Computed values

Task: estimate the PET-OMat-S (machine-learned potential) result for trigonal ScInAlN<sub>3</sub> [P3m1, trigonal].
Answer: arithmetic mean of the Voigt and Reuss shear moduli 114.5 GPa, VRH Young's modulus 286.7 GPa, elastic tensor component C<sub>11</sub> 360.5 GPa, elastic tensor component C<sub>12</sub> 128.8 GPa, elastic tensor component C<sub>13</sub> 84.15 GPa and elastic tensor component C<sub>33</sub> 415.4 GPa

Q: What does DFT (PBEsol) give for a free-standing 2D crystal of MoSeTe?
A: The theoretical band gap E<sub>g</sub> is 1.40 eV.

Task: estimate the SevenNet-0 (machine-learned potential) result for tetragonal KCuVN<sub>2</sub> [P-4m2, tetragonal] (+2% [110] uniaxial strain, lateral dimensions fixed).
Answer: E<sub>strained</sub> − E<sub>unstrained</sub> 2.556 meV atom⁻¹ and uniaxial stress σ (positive in tension) 2.644 GPa

Q: What does DFT (r2SCAN) give for a free-standing 2D crystal of germanium(II) telluride (-1% in-plane biaxial strain)?
A: The E<sub>strained</sub> − E<sub>unstrained</sub> is 1.724 meV atom⁻¹ and the mean in-plane stress (σ<sub>xx</sub> + σ<sub>yy</sub>)/2 (negative in compression) is -0.491 N/m.

Q: What does PET-MAD-S 1.6 (machine-learned potential) give for hexagonal Y<sub>3</sub>SiF<sub>5</sub> [P-62m, hexagonal]?
A: The arithmetic mean of the Voigt and Reuss shear moduli is 24.59 GPa, the VRH Young's modulus is 65.09 GPa, the elastic tensor component C<sub>11</sub> is 121.7 GPa, the elastic tensor component C<sub>12</sub> is 59.60 GPa, the elastic tensor component C<sub>13</sub> is 8.49 GPa and the elastic tensor component C<sub>33</sub> is 157.1 GPa.

Task: estimate the DFT (PBE) result for Pd3Nb2Se8 [Pbam] (-3.6% biaxial strain in the (010) plane).
Answer: E<sub>strained</sub> − E<sub>unstrained</sub> 13.53 meV atom⁻¹ and half-trace of the in-plane stress tensor (compression negative) -2.675 GPa

Task: estimate the MACE-MPA-0 (machine-learned potential) result for HfTiV2O8 [Cmm2] (-2.4% uniaxial strain along [100]).
Answer: V/N 10.9 Å^3/atom

Task: estimate the rigid-ion Morse (force field) result for CaZn6O7 [Imm2].
Answer: wavenumber of the lowest-lying optical phonon at the Brillouin zone centre (negative if imaginary) 53.89 cm⁻¹

Q: What does DFT (PBEsol) give for trigonal SnSiC<sub>2</sub> [P3m1, trigonal] (+1.5% axial strain in the [1-100] direction)?
A: The average electron effective mass is 0.39 m_0.

Task: estimate the DFT (PBEsol) result for orthorhombic BaPbTi<sub>2</sub>O<sub>6</sub> [Amm2, orthorhombic].
Answer: V/N 12.7 Å^3/atom

Q: What does B3PW91 give for CdI2-type stannic selenide (+0.5% axial strain in the [1-100] direction)?
A: The theoretical minimum direct energy gap is 1.793 eV.
In experiments on unstrained SnSe2 (CdI2 type (C6), P-3m1), the smallest direct gap is 1.62 eV (direct transition, optical absorption).

Task: estimate the DFT (r2SCAN) result for face-centered cubic metallic silver (at 3 GPa).
Answer: V/N 16.9 Å^3/atom
In the lab, Ag (Fm-3m) at ambient pressure shows a volume of 17.06 Å³/atom (diffraction).

Q: What does DFT (PBEsol) give for SnSiO4 [Cmmm] (+0.5% biaxial strain in the (010) plane)?
A: The V/N is 10.0 Å^3/atom.

Q: What does DFT-LDA give for orthorhombic Ga<sub>2</sub>B<sub>2</sub>N<sub>3</sub>As [Pmm2, orthorhombic] (at 6 GPa)?
A: The average electron effective mass is 0.41 m_0.

Q: What does DFT (PBE) give for tetragonal Pb<sub>2</sub>TiSnO<sub>6</sub> [P4mm, tetragonal]?
A: The theoretical band gap E<sub>g</sub> is 1.70 eV.

Q: What does DFT (r2SCAN) give for tetragonal BaMnSb<sub>2</sub> [I4/mmm, tetragonal] (at 4 GPa)?
A: The magnetization M is 0.00 μB per atom.